Compound; Space group; System; Functional; Volume [Å^3/atom]; expt.
Mo2CSi; P-6m2; -; DFT (PBEsol); 12.3; -
bcc V; -; -; DFT (PBE); 13.5; volume 13.86 Å³/atom (diffraction)
D022 TaGa3; -; -; PET-OMat-S (machine-learned potential); 16.0; volume 16.05 Å³/atom (diffraction)
Nb3W3Al2; R32; -; PET-OMAD-S (machine-learned potential); 16.1; -
Cu2O; Pn-3m; -; PET-OMat-S (machine-learned potential); 13.1; volume 12.96 Å³/atom (diffraction)
CaZn2P2; P-3m1; -; PET-OMat-S (machine-learned potential); 19.4; volume 19.31 Å³/atom (diffraction)
purple plague (AuAl2); Fm-3m; at 7.5 GPa; DFT (PBEsol); 17.0; AuAl2 (Fm-3m) at ambient pressure: volume 18.00 Å³/atom (diffraction)
C; R-3m; -2% equibiaxial strain in (0001); rev-vdW-DF2; 8.6; unstrained C (Fd-3m): volume 5.67 Å³/atom (323 K, diffraction)
delta′-NbN; P63/mmc; +1% biaxial strain in the (0001) plane; r2SCAN meta-GGA; 10.8; unstrained NbN (P63/mmc): volume 10.55 Å³/atom (diffraction)
rhombohedral KNbO3; -; -; RPBE; 14.0; KNbO3 (P4mm): volume 12.98 Å³/atom (diffraction)
cubic BAs; -; +1.5% equibiaxial strain in (001); GFN1-xTB (tight binding); 13.3; unstrained BAs (F-43m): volume 13.63 Å³/atom (diffraction)
face-centered cubic Pt; -; -; PW91; 15.6; volume 15.08 Å³/atom (diffraction)
BaSn; Cmcm; -; DFT (PBE); 40.8; volume 38.53 Å³/atom (diffraction)
periclase (MgO); -; -; DFT-LDA; 9.0; volume 9.28 Å³/atom (77 K, diffraction)
body-centered cubic K; -; ε_[110] = +1%, uniaxial; DFT (PBEsol); 70.7; unstrained K (Im-3m): volume 72.23 Å³/atom (78 K, diffraction)
AlB2-type ScB2; P6/mmm; -; DFT-LDA; 9.6; volume 10.08 Å³/atom (diffraction)